Compound & Space group & expt. & Functional & Remark & net magnetic moment μ [Bohr magnetons per atom] \\
\hline
CaIrO3 & Cmcm & saturation moment per atom = 0.008 μB (polycrystal, 5 K, SQUID magnetometry) & r2SCAN+rVV10 & the magnetic order is undecided & 0.00 \\
CaAuN & F-43m & - & r2SCAN & - & 0.00 \\
Ba3O2(O2) & Imm2 & - & r2SCAN & - & 0.00 \\
MgIr2Al & Fm-3m & - & r2SCAN & - & 0.00 \\
LaLuAl2O6 & Pmn21 & - & r2SCAN & - & 0.00 \\
CuGaAl & P4mm & - & r2SCAN & - & 0.00 \\
CaPd2Ge2 & I4/mmm & - & PBEsol & - & 0.00 \\
Hf2B2H & P-6m2 & - & rev-vdW-DF2 & - & 0.00 \\